Simulation summary

formula, space group, system, method, result, experiment
gallium vanadate (GaVO4), Cmmm, -, PBE, electron effective mass m* 0.70 m_e, -
CoSnTi, P63/mmc, +1% biaxial strain parallel to (10-10), PBE, V/N 15.9 Å^3/atom, unstrained CoSnTi (F-43m): volume 18.08 Å³/atom (diffraction)